Calculated properties

When Sm2O2S (P-3m1) is measured, the formation enthalpy is -1747 kJ/mol (powder, average of compiled experimental values). Calculations on samarium oxysulfide in P-3m1 with r2SCAN yield a formation energy per atom of -3.4 eV/atom.

Calculations on 1L-PbFI/1L-PbI2 with r2SCAN+rVV10 yield a dipole-induced potential step at the interface of 0.00 eV.

With HSE06 + spin-orbit coupling, we obtain for holes in BiSb3Te6 in R-3m a Seebeck coefficient α for a doping density of 1e+21/cm³ at 300 K of 28 uV/K.

With GW (G₀W₀@r2SCAN), we obtain for Zr3Pd4Bi4 in I-42m a computed energy band gap of 0.5 eV.

With r2SCAN, we obtain for ZrTaO4 in P2_1/c an elastic tensor component C15 of 18.0 GPa and an elastic tensor component C35 of 11.9 GPa.

With HSE06, we obtain for TlPbPmBr6 in P-31c (remark: 4f levels left out) a computed band gap including spin-orbit coupling of 3.62 eV and a computed direct band gap with SOC of 3.62 eV.

With r2SCAN+rVV10, we obtain for Ba7LaRh3 in R3m an electronic DOS g(E_F) of 0.54 per eV per atom and a band-structure Sommerfeld coefficient γ_band of 13.9 mJ/(mol K²).

With r2SCAN + spin-orbit coupling, we obtain for Ti3O3N2 in Cm an undoped thermopower S at 900 K with relaxation time inversely proportional to the DOS of -982 uV/K.

Calculations on a Sr–Ca defect pair (Sr_La–Ca_La) in rhombohedral perovskite lanthanum aluminium oxide with HSE06 (remark: the host may rearrange around Ca_La–Sr_La(0)) yield a pair binding energy (neutral pair from neutral constituents, energy cost of separating the pair) of 0.62 eV.

With r2SCAN, we obtain for PdAu2Sn2Sb2 in C2/m an EFG asymmetry (Pd) of 0.15, a V_zz at the Au nucleus of 7.78 ×10²¹ V/m² and an EFG asymmetry (Au) of 0.02.

Calculations on the Sb(0001)–Ta2C(01−11) interface with r2SCAN+rVV10 yield a W_ad (capped at 2γ_metal) of 0.47 J/m^2.

Calculations on an O-site vacancy in barium indium niobate in Fm-3m with r2SCAN with HSE06 band edges (remark: further charges may be stable) yield a PL FWHM (300 K, hole capture, initial charge 0) of 0.68 eV.

With r2SCAN + spin-orbit coupling, we obtain for Fe6IrPt in P4/mmm a m_orb(Ir) for M ∥ c of 0.107 μB, a m_orb(Pt) for M ∥ c of 0.126 μB, a m_L(Ir) with spins along the a direction of 0.098 μB and a m_L(Pt) with spins along the a direction of 0.116 μB.

Calculations on Ba2Pd4AuBi3 in P-4m2 with r2SCAN+rVV10 yield a magnitude of the Au quadrupole coupling constant of 193 MHz and a highest ν_NQR(Au) of 96.3 MHz.

With r2SCAN with HSE06 band edges, we obtain for a Mg-on-Pt antisite defect in double perovskite La2MgPtO6 (in the growth that favours it most) (remark: further charges may be stable) a formation energy with the Fermi level at midgap of -0.70 eV.

With r2SCAN+rVV10, we obtain for cubic LaSb(100) on top of cubic spinel ZnAl2S4(100) (remark: this method failed a lab check: work of separation) a work of separation of 0.72 J/m^2.

Calculations on samarium hydroxysulfate in P2_1/c (at 300 K) with r2SCAN yield a percentage of the inverse lifetime of heat-carrying phonons due to four-phonon collisions of 8 and a coherence contribution to lattice thermal conductivity in percent of 13.

With r2SCAN, we obtain for the 197Au Mössbauer spectrum of Au2Zn3 in P-3m1 a quadrupole splitting (QS) at the Au site of -0.78 mm/s, a V_zz at the Au nucleus of -7.33 ×10²¹ V/m² and an EFG asymmetry (Au) of 0.00.

Calculations on p-type transport in technetium trioxide fluoride in P2_1/c with r2SCAN + spin-orbit coupling (remark: The holes are so heavy that they may hop rather than move in bands, which the calculation assumes) yield a (S²σ/τ)_max at T = 600 K of 16 ×10¹⁰ W/(m K² s) and a (S²σ/τ)_max at T = 900 K of 16 ×10¹⁰ W/(m K² s).

Calculations on CeHg3 in P6_3/mmc with r2SCAN yield a DOS at the Fermi level of 0.68 per eV per atom.

Calculations on AgNiTiS3 in P2_1/m with r2SCAN + spin-orbit coupling yield an orbital contribution to the Ag magnetic moment with spins oriented along [1 0 0.64] of 0.004 μB, an orbital contribution to the Ni magnetic moment with spins oriented along [1 0 0.64] of 0.060 μB and an orbital contribution to the Ti magnetic moment with spins oriented along [1 0 0.64] of -0.003 μB.

Calculations on La on Ba's site in BaSi2O5 in Pnma (in the growth that favours it most) with r2SCAN with HSE06 band edges (remark: further charges may be stable) yield a formation energy with the Fermi level at midgap of -0.53 eV.

With r2SCAN, we obtain for Hf5Fe4Zn in P4/mmm a bandwidth of the spin-wave dispersion of 363 meV and a fastest spin-wave speed of 29 km s⁻¹.

With r2SCAN+rVV10, we obtain for TaN(11-20) (P-62m) on top of B1 ErAs(100) a work function difference (film minus the substrate) of 1.00 eV.

With r2SCAN+rVV10 and r2SCAN, we obtain for Cd3ZnTe4 in I-42m a polaron mass for holes of 0.63 m₀.

Calculations on an In0.125Al0.375Ga0.5N/GaN heterostructure on GaN(10−10) with HSE06 + spin-orbit coupling (remark: the electron barrier from the first layer into the second missed its lab check) yield a conduction band discontinuity ΔE_c (positive if higher in the second layer) of -0.019 eV.

With r2SCAN+rVV10, we obtain for the 189Os Mössbauer spectrum of Cs2OsCl4F2 in I4/mmm a Mössbauer quadrupole coupling of osmium of 18.97 mm/s, a V_zz at the Os nucleus of 26.6 ×10²¹ V/m² and an EFG asymmetry (Os) of 0.00.

Calculations on NbRhPdAu in I-4m2 with r2SCAN yield a magnitude of the Au quadrupole coupling constant of 181 MHz and a highest ν_NQR(Au) of 90.7 MHz.

With HSE06, we obtain for Zr on Y's site in YSi3N5 in P212121 a trap depth E_c − E_t (-2/-3) of 0.57 eV.

Calculations on dimanganese nitride in Cmcm with r2SCAN (remark: metallic, and in good metals electrons carry most of the heat) yield a K/μ of 1.17, a P-wave velocity V_P of 6.35 km s⁻¹, a shear-wave speed c_s of 4.02 km s⁻¹, an average sound velocity of 4.42 km s⁻¹, a T_Debye of 590 K and a minimum lattice contribution to the thermal conductivity of 1.6 W/m-K.

Calculations on Cu2AuSn in Ama2 with r2SCAN yield a V_zz at the Au nucleus of 7.34 ×10²¹ V/m², an EFG asymmetry (Au) of 0.33, a magnitude of the Au quadrupole coupling constant of 97.1 MHz and a highest ν_NQR(Au) of 49.4 MHz.

With r2SCAN, we obtain for YMg2Cu9 in P63/mmc a lowest plasmon excitation energy of 9.82 eV.